Simulation summary

anosovite-type Ta3N5, -1% equibiaxial strain in (001) by PET-MAD-S 1.6+D3(BJ) (machine-learned potential) → mean atomic volume 12.5 A^3/atom; vs measured: unstrained Ta3N5 (Cmcm): volume 12.82 Å³/atom (diffraction)
GaCuO2 (#160), +2.4% equibiaxial strain in (10-10) by LDA → mean atomic volume 11.7 A^3/atom; vs measured: unstrained GaCuO2 (R-3m): volume 11.32 Å³/atom (diffraction)
rock-salt PbTe (#225) by vdW-DF-cx → mean atomic volume 34.4 A^3/atom; vs measured: volume 33.73 Å³/atom (diffraction)
NiCo3Si4 (#146), ε_[1-100] = -1.5%, uniaxial by SevenNet-0 (machine-learned potential) → mean atomic volume 11.0 A^3/atom